| formula | symmetry | system | experiment | method | result |
|---|---|---|---|---|---|
| LiNO3 | R-3c, rhombohedral | - | a = 4.692, c = 15.22 Å, density 2.38 g/cm³ (hexagonal) | DFT (PBEsol) | lattice constant a 4.688 Å; lattice constant c 14.89 Å; density 2.424 g/cm³; mean distance to the nearest neighbour 1.435 Å |
| rocksalt SrS | - | - | a = 6.02 Å (298 K), density 3.7 g/cm³ (cubic, 288 K) | DFT (PBEsol) | lattice constant a 5.968 Å; density 3.740 g/cm³; mean distance to the nearest neighbour 2.984 Å; shortest distance from Sr to its first shell of neighbours 2.984 Å; longest distance from Sr to its first shell of neighbours 2.984 Å |
| zincblende CdTe | F-43m, cubic | - | a = 6.5 Å (sphalerite), density 5.8569 g/cm³ (sphalerite, 298 K, X-ray density) | DFT (PBEsol) | lattice constant a 6.493 Å; density 5.824 g/cm³; mean distance to the nearest neighbour 2.812 Å |
| antifluorite K2S | - | at 2 GPa | K2S (antifluorite, Fm-3m) at ambient pressure: a = 7.391 Å; K2S (fluorite, Fm-3m) at ambient pressure: density 1.8 g/cm³ (X-ray) | DFT (PBEsol) | lattice constant a 7.116 Å; density 2.033 g/cm³; mean distance to the nearest neighbour 3.081 Å; shortest distance from K to its first shell of neighbours 3.081 Å; longest distance from K to its first shell of neighbours 3.081 Å; change in volume -7.791 % |
| hcp Hf | P63/mmc | - | a = 3.195, c = 5.051 Å (α, hcp), density 13.1 g/cm³ (hcp, 293 K) | DFT (PBEsol) | lattice constant a 3.156 Å; lattice constant c 4.989 Å; density 13.78 g/cm³; mean distance to the nearest neighbour 3.089 Å; mean distance from Hf to its 12 nearest neighbours 3.123 Å |
| Ge2SiC | P-4m2, tetragonal | - | - | r2SCAN meta-GGA | lattice constant a 3.570 Å; lattice constant c 5.146 Å; density 4.693 g/cm³; mean distance to the nearest neighbour 2.149 Å; shortest distance from Ge to its first shell of neighbours 2.092 Å; longest distance from Ge to its first shell of neighbours 2.320 Å |
| face-centered cubic Al | - | - | a = 4.05 Å (fcc, 298 K, X-ray diffraction), density 2.7 g/cm³ (cast) | DFT (PBEsol) | lattice constant a 4.012 Å; density 2.775 g/cm³; mean distance to the nearest neighbour 2.837 Å; mean distance from Al to its 12 nearest neighbours 2.837 Å |
| rock-salt LaTe | Fm-3m | at 1.5 GPa | LaTe (cubic, Fm-3m) at ambient pressure: density 6.68 g/cm³ (theoretical density); LaTe (rock-salt, Fm-3m) at ambient pressure: a = 6.41 Å | DFT (PBEsol) | lattice constant a 6.342 Å; density 6.939 g/cm³; mean distance to the nearest neighbour 3.171 Å; shortest distance from Te to its first shell of neighbours 3.171 Å; longest distance from Te to its first shell of neighbours 3.171 Å; change in volume -2.267 % |
| CaMg2N2 | P-3m1, trigonal | - | a = 3.54, c = 6.091 Å | DFT (PBEsol) | lattice constant a 3.526 Å; lattice constant c 6.040 Å; density 2.980 g/cm³; mean distance to the nearest neighbour 2.208 Å; shortest distance from Ca to its first shell of neighbours 2.587 Å; longest distance from Ca to its first shell of neighbours 2.587 Å |
| IrO2 | P42/mnm | -2.4% biaxial strain in the (001) plane | unstrained IrO2 (rutile, P42/mnm): a = 4.49, c = 3.14 Å; unstrained IrO2 (tetragonal, P42/mnm): density 11.66 g/cm³ | DFT (PBEsol) | lattice constant a 4.364 Å; lattice constant c 3.202 Å; density 12.21 g/cm³; mean distance to the nearest neighbour 1.923 Å; shortest distance from Ir to its first shell of neighbours 1.923 Å; longest distance from Ir to its first shell of neighbours 1.979 Å |
| HgZnSTe | R3m, rhombohedral | - | - | r2SCAN meta-GGA | lattice constant a 4.269 Å; lattice constant c 20.70 Å; density 6.491 g/cm³; mean distance to the nearest neighbour 2.465 Å |
| hexagonal close-packed Lu | - | at 2 GPa | Lu (hcp, P63/mmc) at ambient pressure: density 9.84 g/cm³; Lu (α, hP2, P63/mmc) at ambient pressure: a = 3.505, c = 5.549 Å (298 K) | DFT (PBEsol) | lattice constant a 3.405 Å; lattice constant c 5.280 Å; density 10.96 g/cm³; mean distance to the nearest neighbour 3.292 Å; shortest distance from Lu to its first shell of neighbours 3.292 Å; longest distance from Lu to its first shell of neighbours 3.405 Å |
| rhombohedral GeTe | - | (0001) plane strained biaxially by -1% | unstrained GeTe (R3m): density 6.19 g/cm³ (298 K); unstrained GeTe (rhombohedral, R3m): a = 4.17, c = 10.71 Å | r2SCAN meta-GGA | lattice constant a 4.145 Å; lattice constant c 11.17 Å; density 6.003 g/cm³; mean distance to the nearest neighbour 2.800 Å; shortest distance from Ge to its first shell of neighbours 2.800 Å; longest distance from Ge to its first shell of neighbours 3.297 Å |
| gamma-TiCu | P4/nmm, tetragonal | at 6 GPa | TiCu (amorphous) at ambient pressure: density 6.25 g/cm³; TiCu (γ, B11, P4/nmm) at ambient pressure: a = 3.12, c = 5.9 Å | DFT (PBEsol) | lattice constant a 3.038 Å; lattice constant c 5.768 Å; density 6.950 g/cm³; mean distance to the nearest neighbour 2.533 Å; shortest distance from Ti to its first shell of neighbours 2.572 Å; longest distance from Ti to its first shell of neighbours 3.087 Å |
| B2NP | Amm2, orthorhombic | -4.5% uniaxial strain parallel to [100] | - | PBE+D3(BJ) | lattice constant a 2.742 Å; lattice constant b 3.257 Å; lattice constant c 9.071 Å; density 2.730 g/cm³; mean distance to the nearest neighbour 1.542 Å; shortest distance from P to its first shell of neighbours 1.824 Å |
| cristobalite-like GeSe2 | I-42d, tetragonal | - | a = 5.731, c = 9.691 Å (powder X-ray diffraction); GeSe2 (amorphous): density 4.22 g/cm³ | DFT (PBEsol) | lattice constant a 5.792 Å; lattice constant c 9.607 Å; density 4.751 g/cm³; mean distance to the nearest neighbour 2.377 Å |
| T2-MgAl2C2 | - | - | a = 3.377, c = 5.807 Å (single crystal, single-crystal X-ray diffraction) | DFT (PBEsol) | lattice constant a 3.375 Å; lattice constant c 5.772 Å; density 2.983 g/cm³; mean distance to the nearest neighbour 2.101 Å; shortest distance from Mg to its first shell of neighbours 2.492 Å; longest distance from Mg to its first shell of neighbours 2.806 Å |
| rocksalt HfC | Fm-3m, cubic | - | a = 4.64 Å (powder, X-ray diffraction), density 12.67 g/cm³ (rock salt, theoretical density) | DFT (PBEsol) | lattice constant a 4.607 Å; density 12.94 g/cm³; mean distance to the nearest neighbour 2.304 Å; shortest distance from C to its first shell of neighbours 2.304 Å; longest distance from C to its first shell of neighbours 2.304 Å |
| HfSiC2 | R3m, rhombohedral | +2% uniaxial strain parallel to [0001] | - | r2SCAN meta-GGA | lattice constant a 3.284 Å; lattice constant c 17.01 Å; density 7.232 g/cm³; mean distance to the nearest neighbour 1.979 Å; shortest distance from Hf to its first shell of neighbours 2.102 Å; longest distance from Hf to its first shell of neighbours 2.250 Å |
| wurtzite BP | - | - | BP (sphalerite, F-43m): density 2.97 g/cm³ (theoretical (X-ray) density) | DFT (PBEsol) | lattice constant a 3.180 Å; lattice constant c 5.275 Å; density 3.005 g/cm³; mean distance to the nearest neighbour 1.952 Å; shortest distance from P to its first shell of neighbours 1.952 Å; longest distance from P to its first shell of neighbours 1.973 Å |
| ThCr2Si2-type BaZn2P2 | - | - | a = 4.019, c = 13.228 Å (diffraction) | DFT (PBEsol) | lattice constant a 3.965 Å; lattice constant c 12.98 Å; density 5.369 g/cm³; mean distance to the nearest neighbour 2.631 Å |
| AlB2P2As | I-4m2, tetragonal | +0.5% uniaxial strain parallel to [001] | - | DFT (PBEsol) | lattice constant a 3.434 Å; lattice constant c 15.28 Å; density 3.418 g/cm³; mean distance to the nearest neighbour 2.083 Å; shortest distance from As to its first shell of neighbours 2.098 Å; longest distance from As to its first shell of neighbours 2.098 Å |
| Zn2SSe | P-4m2, tetragonal | (001) plane strained biaxially by +3% | - | DFT (PBEsol) | lattice constant a 4.000 Å; lattice constant c 5.285 Å; density 4.749 g/cm³; mean distance to the nearest neighbour 2.377 Å; shortest distance from Zn to its first shell of neighbours 2.357 Å; longest distance from Zn to its first shell of neighbours 2.438 Å |
| hcp Ag | - | +2% uniaxial strain parallel to [1-100] | unstrained Ag (Fm-3m): density 10.5 g/cm³ (bulk); unstrained Ag (P63/mmc): a = 2.93, c = 4.79 Å (diffraction) | DFT (PBEsol) | lattice constant a 2.908 Å; lattice constant c 4.665 Å; density 10.65 g/cm³; mean distance to the nearest neighbour 2.842 Å; shortest distance from Ag to its first shell of neighbours 2.842 Å; longest distance from Ag to its first shell of neighbours 2.908 Å |
| L12 ScGa3 | Pm-3m, cubic | (111) plane strained biaxially by -1.5% | unstrained ScGa3 (AuCu3 type, Pm-3m): a = 4.095 Å | DFT (PBEsol) | lattice constant a 4.028 Å; density 6.461 g/cm³; mean distance to the nearest neighbour 2.822 Å; shortest distance from Sc to its first shell of neighbours 2.822 Å; longest distance from Sc to its first shell of neighbours 2.874 Å; strain normal to the (111) plane 1.213 % |
| chalcopyrite-type LiPN2 | - | - | a = 4.575, c = 7.118 Å (quoted from Schnick and Luecke) | DFT (PBEsol) | lattice constant a 4.532 Å; lattice constant c 7.244 Å; density 2.943 g/cm³; mean distance to the nearest neighbour 1.753 Å; shortest distance from P to its first shell of neighbours 1.643 Å; longest distance from P to its first shell of neighbours 1.643 Å |
| CaC2 | I4/mmm, tetragonal | at 10 GPa | CaC2 (C11 tetragonal, I4/mmm) at ambient pressure: a = 3.87, c = 6.37 Å; CaC2 (I4/mmm) at ambient pressure: density 2.26 g/cm³ | DFT (PBEsol) | lattice constant a 3.633 Å; lattice constant c 6.182 Å; density 2.609 g/cm³; mean distance to the nearest neighbour 1.658 Å; shortest distance from C to its first shell of neighbours 1.256 Å; longest distance from C to its first shell of neighbours 1.256 Å |
| CuAu-ordered GaAlAs2 | P-4m2, tetragonal | - | - | DFT (PBEsol) | lattice constant a 4.024 Å; lattice constant c 5.681 Å; density 4.450 g/cm³; mean distance to the nearest neighbour 2.461 Å; shortest distance from As to its first shell of neighbours 2.459 Å; longest distance from As to its first shell of neighbours 2.467 Å |
| ScAgSe2 | P-3m1, trigonal | (0001) plane strained biaxially by -0.75% | unstrained ScAgSe2 (orthorhombic, AgErSe2 type, P212121): density 5.33 g/cm³ (X-ray density) | DFT (PBEsol) | lattice constant a 3.828 Å; lattice constant c 6.507 Å; density 6.250 g/cm³; mean distance to the nearest neighbour 2.721 Å; shortest distance from Sc to its first shell of neighbours 2.698 Å; longest distance from Sc to its first shell of neighbours 2.698 Å |
| ω-Ti | - | at 3 GPa | Ti (P63/mmc) at ambient pressure: density 4.5 g/cm³ (wire); Ti (ω, hexagonal, P6/mmm) at ambient pressure: a = 4.625, c = 2.813 Å (298 K) | DFT (PBEsol) | lattice constant a 4.468 Å; lattice constant c 2.776 Å; density 4.968 g/cm³; mean distance to the nearest neighbour 2.645 Å; shortest distance from Ti to its first shell of neighbours 2.580 Å; longest distance from Ti to its first shell of neighbours 2.929 Å |
| CaC2-type YC2 | - | - | a = 3.664, c = 6.169 Å (CaC2 type, 297 K, neutron diffraction), density 4.58 g/cm³ (X-ray density) | DFT (PBEsol) | lattice constant a 3.625 Å; lattice constant c 6.149 Å; density 4.643 g/cm³; mean distance to the nearest neighbour 1.675 Å; shortest distance from Y to its first shell of neighbours 2.424 Å; longest distance from Y to its first shell of neighbours 2.644 Å |
| Heusler AuAgZn2 | - | - | a = 6.296 Å (L2_1 Cu2MnAl type, slow cooled to room temperature) | DFT (PBEsol) | lattice constant a 6.242 Å; density 11.89 g/cm³; mean distance to the nearest neighbour 2.703 Å |